NaZnF3 [Pnma], -1.5% biaxial strain in the (001) plane
functional: DFT-PBE
calculated smallest direct gap: 3.914 eV

InAuCs2Cl6 [Pmn21]
functional: HSE06@PBE
calculated smallest direct gap: 2.025 eV

In8TeSSe6 [Cm], +1.6% biaxial strain in the (100) plane, other dimensions held
functional: PBE+D3(BJ)
remark: doubtful: the gap is so narrow that the bands may be crossed or inverted
calculated smallest direct gap: 0.129 eV

ordered Ge0.75Si0.25 [P3m1], -0.75% biaxial strain in the (0001) plane
functional: B3PW91
calculated smallest direct gap: 1.235 eV

WSSe [P-6m2], +1.5% biaxial strain in the (0001) plane
functional: DFT (LDA)
calculated smallest direct gap: 1.335 eV
experimental value: WSSe (alloy, P63/mmc): optical gap 1.77 eV (1 layer, micro-photoluminescence peak)

GeSb2SeTe3, sheet
functional: HSE06@PBE
calculated smallest direct gap: 0.797 eV

In4Ga4SSe7 [P3m1], +1.5% biaxial strain in the (0001) plane, other dimensions held
functional: HSE06@PBE
calculated smallest direct gap: 0.943 eV

lead(II) zirconate [P4mm], on the lattice of PbTiO3
functional: DFT (LDA)
calculated smallest direct gap: 2.399 eV

MoCrO6 [P21/m]
functional: DFT-PBE
calculated smallest direct gap: 1.688 eV

GeSi2N4 [P21/m], -0.8% uniaxial strain along [010]
functional: DFT-PBEsol
calculated smallest direct gap: 3.788 eV

zinc monosulfide [P63/mmc], on the lattice of NiS
functional: DFT (LDA)
calculated smallest direct gap: 2.615 eV
experimental value: unstrained ZnS (sphalerite, F-43m): band gap 3.6 eV

α-Si3N4 [P31c], +1% biaxial strain in the (0001) plane
functional: PBE+D3(BJ)
calculated smallest direct gap: 4.570 eV
experimental value: unstrained Si3N4 (P31c): optical gap 5.6 eV (powder, diffuse reflectance edge)